Within GGA-PBEsol, orthorhombic CsPbBr3 (Pnma) (+0.8% uniaxial strain along [001]) is found to have a calculated direct band gap of 2.866 eV.
Ga2SiTe (I-42d) (-1% uniaxial strain along [001]) was studied in HSE, where its calculated direct band gap equals 1.538 eV.
BaVN3 (Cmcm) (at 16 GPa) was studied in HSE (remark: doubtful), where its calculated direct band gap equals 0.409 eV.
Within DD-r²SCANH, BaPbTe₂ (R3̄m) is found to have a calculated direct band gap of 2.432 eV.
Within SOGGA, TiSiC2 (R3m) (+0.5% uniaxial strain along [0001]) is found to have a calculated direct band gap of 1.346 eV.
LaYO₃ (lanthanum yttrium oxide) (P3̄m1) (at 2.5 GPa) was studied in evGW@r²SCAN, where its calculated direct band gap equals 6.195 eV.
Within HSE, ottemannite tin sesquisulfide (Pnma) (-1.5% biaxial strain in (001), no Poisson relaxation) is found to have a calculated direct band gap of 1.312 eV.
Within DD-r²SCANH, MgSnAs2 (Pna21) (on the lattice of MgGeAs2) is found to have a calculated direct band gap of 2.140 eV.
elpasolite K₂LiScF₆ (Fm3̄m) was studied in HSE, where its calculated direct band gap equals 9.404 eV.
wolframite indium tantalate (P2/c) (under uniaxial strain of -1% in the [010] direction) was studied in HISS, where its calculated direct band gap equals 6.369 eV.
CsMg₄PAs₂ (P4/mmm) was studied in evGW0@r²SCAN, where its calculated direct band gap equals 2.187 eV.
Ga₃BN₂P₂ (P4̄m2) (in the Al₃BN₂P₂ lattice) was studied in HISS, where its calculated direct band gap equals 1.695 eV.
Within HSE, Hf₃PtS₃Se₅ (P3m1) is found to have a calculated direct band gap of 1.670 eV and a hole conductivity effective mass (directional harmonic mean) of 0.279 mₑ.
MgBiO₃ (R3̄) (-2% isotropic strain within the (101̄0) plane) was studied in r²SCAN+D4, where its calculated direct band gap equals 1.683 eV.
CdZn₄STe₄ (I4̄) was studied in DFT-LDA, where its calculated direct band gap equals 0.884 eV.
Within r²SCAN, RbKNaTiOF5 (Imm2) is found to have a calculated direct band gap of 4.546 eV.
Ba2Te2SeS (P1) (-2.4% biaxial strain in the (001) plane) was studied in GGA-PBEsol (remark: doubtful: the gap is so narrow that the bands may be crossed or inverted), where its calculated direct band gap equals 0.165 eV.
Within HSE, double perovskite barium calcium tungstate (Fm3̄m) is found to have a calculated direct band gap of 4.365 eV. In experiments on Ba2CaWO6 (I4/m), the optical gap is 3.6 eV (at room temperature, from the onset of optical absorption).
Within DD-r²SCANH, ordered Ga₀.₅Al₀.₅N (Cm) is found to have a calculated direct band gap of 5.027 eV.
HgPbCl₆ (R3̄) was studied in HSE, where its calculated direct band gap equals 1.641 eV.
Within HSE, BaO₂ (barium peroxide) (Cmcm) (under uniaxial strain of -2.4% in the [010] direction) is found to have a calculated direct band gap of 4.456 eV.
Within r²SCAN, Ga₃AlP₂As₂ (P3m1) (under uniaxial strain of +0.8% in the [11̄00] direction) is found to have a calculated direct band gap of 1.372 eV.
Within r²SCAN, Ba₂AlVO₆ (Fm3̄m) is found to have a calculated direct band gap of 1.665 eV.
Ac₂O₃ (actinium oxide) (P3̄m1) was studied in r²SCAN+rVV10, where its calculated direct band gap equals 4.260 eV.
MoSiGe (P3212) (+0.75% biaxial strain in the (0001) plane) was studied in HISS, where its calculated direct band gap equals 1.113 eV, its energy difference ΔE with respect to the unstrained lattice equals 2.015 meV atom⁻¹ and its mean biaxial stress (tension positive) equals 3.081 GPa.
SnPb₃F₄Br₄ (Cm) (under uniaxial strain of +0.8% in the [010] direction) was studied in GW (G0W0@r²SCAN), where its calculated direct band gap equals 3.738 eV.
Mg3N2 (R-3c) (+0.5% uniaxial strain along [0001]) was studied in TASK, where its calculated direct band gap equals 2.711 eV. Measurements on unstrained Mg3N2 (anti-bixbyite, Ia-3) find a band gap of 2.8 eV.
MgGaAlSeS₂Te (P1) (+1.6% isotropic strain within the (001) plane) was studied in HSE12, where its calculated direct band gap equals 3.311 eV, its energy difference ΔE with respect to the unstrained lattice equals 1.826 meV atom⁻¹ and its mean biaxial stress (tension positive) equals 0.705 GPa.
Within TPSSh, CaMgAsH (P4/nmm) is found to have a calculated direct band gap of 1.875 eV.
Within PBE0, InAl5N4As2 (R3) (+2.4% biaxial strain in the (0001) plane) is found to have a calculated direct band gap of 2.932 eV.
In₂Ga₅P₃As₄ (R3m) was studied in SCAN+rVV10, where its calculated direct band gap equals 0.508 eV.
Within PBE0-1/3+SOC, Pt₂Ge₂TeS (P2₁) is found to have a calculated direct band gap of 2.101 eV.